GFN1-xTB (tight binding) predicts that α-tin (under uniaxial strain of +0.8% in the [001] direction) has a volume of 34 Å³ per atom. As measured, unstrained Sn (Fd-3m) has a volume of 34.19 Å³/atom (diffraction). SevenNet-0+D3(BJ) (machine-learned potential) gives Sc5AlN6 (space group C2/m, #12) (under uniaxial strain of +0.5% in the [100] direction) a volume of 11 Å³ per atom. GGA-PBE gives ZrSi3O8 (space group Cmmm, #65) a volume of 9 Å³ per atom. PET-OMat-S (machine-learned potential) gives In3GaAl2N6 (space group P3m1, #156) a volume of 13 Å³ per atom. MACE-MPA-0 (machine-learned potential) gives La2FeAlO6 (space group P4/mmm, #123) a volume of 12 Å³ per atom. GGA-PBE gives WRuO4 (space group Cmmm, #65) (pressure: 8 GPa) a volume of 11 Å³ per atom. CHGNet 0.3.0 (machine-learned potential) predicts that TaWCo6 (space group P4/mmm) has a volume of 12 Å³ per atom. r²SCAN gives rock salt scandium antimonide (space group Fm-3m, #225) a volume of 26 Å³ per atom. Experimentally, it has a volume of 25.05 Å³/atom (diffraction). PET-MAD-S 1.6+D3(BJ) (machine-learned potential) predicts that Sb4Se3Te3 (space group Pmn21, #31) (-0.5% (010) biaxial strain) has a volume of 30 Å³ per atom. PET-OMAD-S (machine-learned potential) gives LuIn3 (space group Pm-3m, #221) a volume of 23 Å³ per atom. When LuIn3 (Pm-3m) is measured, the volume is 23.59 Å³/atom (diffraction). r²SCAN predicts that Zr2CN (space group P3m1, #156) has a volume of 13 Å³ per atom. rigid-ion Morse (force field) predicts that BaSrZr2O6 (space group P4/mmm, #123) (+3.6% (001) biaxial strain) has a volume of 15 Å³ per atom. PET-OMAD-S+D3(BJ) (machine-learned potential) gives Ga2AlN3 (space group P63mc) a volume of 11 Å³ per atom. PET-OMAD-S (machine-learned potential) gives GaAlN2 (space group P4/mmm) a volume of 9 Å³ per atom. CHGNet 0.3.0 (machine-learned potential) gives NaCsGeCl6 (space group F-43m, #216) (+1.6% (110) biaxial strain) a volume of 32 Å³ per atom. PET-OMat-S (machine-learned potential) gives InAl5P6 (space group Cm, #8) a volume of 22 Å³ per atom.